Crystal & Space group & System & measured & Functional & Result \\
\hline
AgCuSe & Cmcm & - & AgCuSe (Pmmn): volume = 17.57 Å³/atom (diffraction) & r²SCAN & volume 20 A^3/atom \\
Cs2NaMnCl6 & P4/mmm & - & - & r2SCAN+U+rVV10 & calculated density 3.38 g/cm3 \\
MgCo2Sn intermetallic & Fm-3m, #225 & - & - & r²SCAN & maximum on-site magnetic moment 1.21 Bohr magnetons; magnetization 0.00 T; absolute spin polarisation at the Fermi level 0.0 %; energy change from FM to the most stable non-FM ordering -73 meV per magnetic atom \\
thallium gallium phosphide (TlGa3P4) & P-43m, #215 & - & - & r2SCAN+rVV10 & total magnetic moment per atom 0.0 μB per atom \\
lithium scandium oxide (Li3ScO3) & Pm-3m, #221 & - & - & r2SCAN+rVV10 & heat of formation -2.6 eV atom⁻¹ \\
calcium molybdenum nitride (CaMoN2) & I-42d, #122 & - & - & GGA-PBE & total magnetic moment per atom 0.0 μB per atom \\
PSI2Cl & Pnma & - & - & r2SCAN+D4 & total magnetic moment per atom 0.0 μB per atom \\
Mn3ScN3 & Cmcm & - & - & r²SCAN & heat of formation -0.9 eV atom⁻¹ \\
lithium molybdenum technetium oxide (Li9MoTc7O32) & Amm2, #38 & - & - & r²SCAN & heat of formation -1.8 eV atom⁻¹ \\
MoCoNi6 intermetallic & P63/mmc, #194 & - & - & r²SCAN & calculated density 9.41 g/cm3; E_compound − E_competing phases 119 meV/atom; cohesive energy 4.70 eV atom⁻¹; density of states at the Fermi energy 0.96 per eV per atom \\
Cs3Rb2(SCN)5 & P1 & - & - & r²SCAN & calculated density 2.71 g/cm3 \\
cesium mercury chloride (CsHg4Cl5) & Cm, #8 & - & - & r2SCAN+rVV10 & calculated density 5.93 g/cm3; E_compound − E_competing phases 37 meV/atom; cohesive energy 2.05 eV atom⁻¹ \\
sodium copper chromium chloride (NaCu2CrCl6) & R-3, #148 & - & - & GGA-PBE & volume 23 A^3/atom \\
molybdenum nitride (MoN) & Pm-3m, #221 & - & MoN (P63mc): shear modulus = 190 GPa (ultrasonic sound velocities) & r²SCAN & shear modulus G 207 GPa; Young's modulus (Y) 515 GPa \\
mercury molybdenum oxide (HgMoO4) & C2/c, #15 & - & volume = 13.58 Å³/atom (diffraction) & r2SCAN+rVV10 & volume 13 A^3/atom \\
yttrium nickel carbide (YNiC2) & Cc, #9 & - & - & r²SCAN & calculated density 5.87 g/cm3; E_compound − E_competing phases 27 meV/atom; cohesive energy 6.41 eV atom⁻¹; density of states at the Fermi energy 0.24 per eV per atom \\
Li5Nd4LuSe2S8 & P-1 & - & - & r²SCAN & volume 22 A^3/atom \\
Li2CdGeSe4 & Pmn21 & - & - & HSEsol & total magnetic moment per atom 0.0 μB per atom \\
gallium chromium telluride (GaCrTe3) & R3m, #160 & transition: Néel & - & r2SCAN+rVV10 fit to orders, Monte Carlo & Néel temperature from energy mapping 149 K \\
barium strontium chloride (BaSr2Cl6) & I4/mmm, #139 & - & - & r2SCAN+rVV10 & heat of formation -2.8 eV atom⁻¹ \\
orthorhombic CaVO3 & Pnma & - & density = 4.291 g/cm³ (perovskite type, X-ray cell volume) & r2SCAN+U & calculated density 4.29 g/cm3; E_compound − E_competing phases -6 meV/atom \\
F2IrO2 & Cc, #9 & - & - & r²SCAN & maximum on-site magnetic moment 0.75 Bohr magnetons; magnetization 0.00 T; energy change from FM to the most stable non-FM ordering -144 meV per magnetic atom \\
Ag6V2F9 & C2/c & - & - & r²SCAN & heat of formation -2.0 eV atom⁻¹ \\
praseodymium iron boride (Pr5Fe2B6) & R-3m, #166 & - & - & GGA-PBE & shear modulus G 58 GPa; Young's modulus (Y) 140 GPa \\
palladium platinum bromide (PdPtBr4) & P-1, #2 & - & - & HSE & calculated smallest direct gap 2.05 eV \\
CrNbCl2F4 & C2/c & - & - & r2SCAN+U & spin polarisation of the current along its most favourable direction 0.0 %; max. AM spin splitting 0.00 eV; average altermagnetic spin splitting 0.000 eV \\
TiFeRu4Sn2 intermetallic & I41/amd, #141 & - & - & r2SCAN+rVV10 & total magnetic moment per atom 0.5 μB per atom \\
Ba2ZnPb intermetallic & Fm-3m, #225 & - & - & r2SCAN+rVV10 & shear modulus G 18 GPa; Young's modulus (Y) 45 GPa \\
ScFe6Be6 intermetallic & Immm, #71 & - & - & r²SCAN & calculated density 5.25 g/cm3; E_compound − E_competing phases 142 meV/atom; cohesive energy 4.27 eV atom⁻¹; density of states at the Fermi energy 0.38 per eV per atom \\
magnesium nickel oxide (MgNi4O5) & R-3m, #166 & - & - & r2SCAN+U & maximum on-site magnetic moment 1.68 Bohr magnetons; magnetization 0.00 T; energy change from FM to the most stable non-FM ordering -83 meV per magnetic atom \\
YMgSn & P63/mmc & - & - & r²SCAN & volume 25 A^3/atom \\
K3Cu2Mn2F12 & C2/m & - & - & r²SCAN & total magnetic moment per atom 0.4 μB per atom \\